First-principles data

- Cs2HfCl4Br2 (space group C2/m, #12), (100) in-plane biaxial strain of +3%: r2SCAN meta-GGA atomic volume 34.5 Å³ per atom
- MgCd2S3 (space group I-4m2, #119): r2SCAN meta-GGA atomic volume 24.4 Å³ per atom
- TiSnTe4 (space group P3m1, #156), (0001) in-plane biaxial strain of -1.5%: DFT-LDA atomic volume 27.1 Å³ per atom
- Ca2AuGa3 (space group Cm), -2.4% uniaxial strain along [001]: r2SCAN+SOC atomic volume 20.7 Å³ per atom
- RbAsS2 (space group Cc, #9), (010) in-plane biaxial strain of -1%: SCAN+rVV10 atomic volume 30.3 Å³ per atom
- BaMgAl (space group I4/mmm), +2% uniaxial strain along [110]: HSE06 hybrid DFT atomic volume 32.4 Å³ per atom
- Ni2CuSn (space group I4/mmm, #139), (001) in-plane biaxial strain of +1%: SCAN+rVV10 atomic volume 12.7 Å³ per atom [observed: unstrained Ni2CuSn (Fm-3m): volume 13.05 Å³/atom (diffraction)]
- La2YO3 (space group P-3m1, #164), (0001) in-plane biaxial strain of -2.4%: DFT-LDA atomic volume 14.8 Å³ per atom
- AuCuCoSn (space group P3m1, #156), pressurized to 5 GPa: DFT-LDA atomic volume 15.6 Å³ per atom
- BaLuO6Br (space group P312, #149), pressurized to 6 GPa: SevenNet-l3i5 (machine-learned potential) atomic volume 15.3 Å³ per atom
- CN (space group Pnnm, #58), (010) in-plane biaxial strain of -4.5%: r2SCAN meta-GGA atomic volume 5.8 Å³ per atom
- BaLaCuSe4 (space group I4mm, #107): r2SCAN meta-GGA atomic volume 25.5 Å³ per atom